[DFT (LDA)] Hg4ICl7 in Pm (remark: doubtful): unit-cell edge length a = 8.352 Å, ⟨d⟩ from the Hg site to its 9 NNs = 3.135 Å
[DFT-r2SCAN] orthorhombic Na2HgSiO4 in C2221: ΔHf = -1.99 eV/atom
[optB88-vdW] monoclinic WZrS2Te2 in Pm, +2.4% uniaxial strain along [010]: electronic DOS in a window of about ±0.4 eV centered on the Fermi energy = 0.331 states/eV per atom
[PET-OMat-S (machine-learned potential)] Na2Bi2S3Se in Imm2, -3.6% uniaxial strain along [010]: mean atomic volume = 24.3 Å³ per atom
[DFT-PBEsol] LaBi2O4Cl in P4/mmm, +1.5% shear strain between [110] and [001] (remark: without LO-TO splitting): maximum zone-center phonon frequency (no LO-TO splitting) = 506 cm-1
[DFT-PBEsol] TaWC2 in R-3m: density = 15.22 g/cm³, mean nearest-neighbour distance = 2.192 Å, unit-cell edge length a = 3.110 Å, c-axis lattice parameter = 15.19 Å, ⟨d⟩ from the W site to its 6 NNs = 2.186 Å
[DFT-r2SCAN] tetragonal MnCoPd3Ni3 in P-4m2 (remark: not the ground state; doubtful): net spin moment = 0.47 μB/atom
[DFT-r2SCAN] monoclinic ZrNbMo2N4 in P2/m, -1.5% biaxial strain in the (001) plane: electronic DOS in a window of about ±0.2 eV centered on the Fermi energy = 0.297 states/eV per atom, strain energy per atom = 9.598 meV/atom, average in-plane stress (tensile positive) = -9.926 GPa
[PBE0] triclinic Li2ZnZrH8 in P-1, at 5 GPa: theoretical electronic band gap = 3.47 eV
[DFT-PBE] cubic Cs2AuCoF6 in Fm-3m, on the lattice of Cs2AgCoF6: theoretical electronic band gap = 0.00 eV
[DFT-PBE] NbCoPb in F-43m, +4.5% biaxial strain in the (110) plane: strain energy per atom = 44.68 meV/atom, average in-plane stress (tensile positive) = 7.989 GPa
[DFT-PBE] hexagonal ZrCrNi2B2 in P-62m: theoretical band gap on the k-point mesh, which may exceed the true gap (0 if below 0.1 eV) = 0.00 eV
[GW (G0W0 from PBE)] cubic MgO in Fm-3m, +4.5% biaxial strain in the (111) plane, other dimensions held: theoretical electronic band gap = 5.93 eV [measured: unstrained MgO (NaCl type, Fm-3m): band gap 8.0 eV]
[PET-OMat-S (machine-learned potential)] ScZrMnCo in P4mm (remark: without LO-TO splitting): maximum zone-center phonon frequency (no LO-TO splitting) = 246 cm-1
[DFT-PBEsol] trigonal Lu2O3 in P-3m1: mean atomic volume = 12.2 Å³ per atom [measured: Lu2O3 (I213): volume 13.94 Å³/atom (diffraction)]
[PET-MAD-S 1.6 (machine-learned potential)] trigonal Zr3Mo3C2N4 in P3m1: lowest zone-centre optic mode frequency (negative when imaginary) = 77.74 cm-1
[rev-vdW-DF2] hexagonal NbWTe4 in P-6m2, +3.6% uniaxial strain along [1-100]: unit-cell edge length a = 3.691 Å, c-axis lattice parameter = 13.78 Å, density = 8.229 g/cm³, mean nearest-neighbour distance = 2.770 Å, smallest first-neighbour distance of niobium = 2.793 Å, maximum distance from Nb to its first-shell neighbors = 2.818 Å
[DFT-PBEsol] InGaAlN3 in Cm, -1.5% biaxial strain in the (001) plane: maximum distance from N to its first-shell neighbors = 2.134 Å, strain along the (001) plane normal = 1.284 %
[DFT-PBEsol] GeSSe, free-standing 2D crystal (remark: doubtful): valence band maximum below the vacuum level = 5.94 eV
[vdW-DF2] trigonal Hf3Nb3Al6C10 in P3m1, at 10 GPa: theoretical electronic band gap = 0.00 eV
[SCAN] monoclinic CoRu3Ge2Si2 in Pm: net spin moment = 0.14 μB/atom
[GFN1-xTB (tight binding)] orthorhombic PbGe7 in Pmm2: Debye temperature derived from elastic moduli = 245.1 K
[DFT (LDA)] AlN, free-standing 2D crystal: valence band maximum below the vacuum level = 5.63 eV
[DFT-PBEsol] rhombohedral NbRu in R-3m: density = 10.44 g/cm³, mean nearest-neighbour distance = 2.751 Å, unit-cell edge length a = 2.841 Å, c-axis lattice parameter = 13.25 Å, minimum distance from Ru to any other atom = 2.751 Å